Calculated properties

Sn3O in R32 / GGA-PBEsol / formation energy: -0.4 eV per atom
ordered ZrSi0.5Ge1.5 in C2 / GGA-PBEsol / volume: 17 Å³ per atom
Ba4BiO6 in R-3c, +2.4% biaxial strain in the (10-10) plane, other dimensions held / HSE / density of states within about 0.4 eV of the Fermi level: 0.227 states/eV per atom / energy relative to the unstrained cell: 11.90 meV/atom / mean in-plane stress, positive in tension: 3.910 GPa
TiBr2I2 in Cmmm, strained +1.8% in shear between [001] and [100] / rev-vdW-DF2 (remark: doubtful: the gap is so narrow that the bands may be inverted) / mean electron effective mass: 0.42 electron masses
Ti2Nb4Mo8AlAg in C2/m, +0.8% uniaxial strain along [100] / HSE / calculated band gap: 0.0 eV
Cu5Co3Ni6 in Cm / GGA-PBEsol / formation energy: 0.1 eV per atom
Hg3BeTe4 in R3m / PET-OMAD-S (machine-learned potential) / formation energy: -0.1 eV per atom
VPtS3Se in P3m1, ferromagnetic / rev-vdW-DF2 / volume: 19 Å³ per atom
Na2SrSnSe4 in I-42m / rMS-RPBEl / calculated band gap: 2.2 eV
Zn3CdGa2N2O4 in P1, uniaxial strain ε = +1.5% along [100] / r²SCAN / mean electron effective mass: 0.16 electron masses
LaCN2Cl in P21/m, -1.2% biaxial strain in the (001) plane / GGA-PBEsol / energy relative to the unstrained cell: 3.069 meV/atom / mean in-plane stress, positive in tension: -2.537 GPa
W2NiPt in Cmcm / r²SCAN / volume: 14 Å³ per atom
B-Ta2O5 in C2/c, +1% isotropic strain within the (001) plane / GW (G₀W₀@r²SCAN) / calculated smallest direct gap: 4.805 eV [lab value: unstrained Ta2O5 (Amm2): band gap = 4.0 eV (powder, diffuse reflectance)]
BaNa4Y4 in I4/mmm / HSE / density of states within about 0.2 eV of the Fermi level: 0.759 states/eV per atom
Hf2CoPd3Ge3 in Amm2 / optB88-vdW / density of states within about 0.2 eV of the Fermi level: 0.591 states/eV per atom
C11H17NO3 in P1, 4 GPa / DD-RSH-CAM / calculated band gap: 7.4 eV
AlGa4NP4 in P1, -1.6% isotropic strain within the (001) plane / r²SCAN / calculated band gap: 1.8 eV
FeO in I4/mmm / LDA (remark: not the ground state) / net magnetic moment: 0.0 μB per atom
Nb2Ni2In in P4/mbm / BEEF-vdW / volume: 16 Å³ per atom
AgGaTe2 in I-42d, +1.5% isotropic strain within the (001) plane / GGA-PBEsol / energy relative to the unstrained cell: 1.999 meV/atom / mean in-plane stress, positive in tension: 0.748 GPa
GeSnC in Imma / r²SCAN+SOC (remark: doubtful: the cells may differ in a second way, such as a distortion that only some of them made, so their differences needn't come from the stated change) / density of states within about 0.4 eV of the Fermi level: 0.247 states/eV per atom
ordered Hf0.2Ti0.8Se2 in P-3m1 / r²SCAN+D3(BJ) / density: 5.717 g/cm³ / mean distance to the nearest neighbour: 2.572 Å / lattice constant a: 3.585 Å / lattice constant c: 30.27 Å / mean distance from the Se site to its 3 nearest neighbours: 2.572 Å
hcp Co in P63/mmc, -2.4% axial strain along [1-100] at fixed cross-section / MEAM (force field) / energy relative to the unstrained cell: 6.748 meV/atom / uniaxial stress, positive in tension: -8.377 GPa
ordered CuI0.75Cl0.25 in P-43m, -0.5% isotropic strain within the (001) plane / B3PW91 (remark: doubtful: the step to a band edge, which was taken from another method's bands, may not hold here) / calculated band gap: 2.6 eV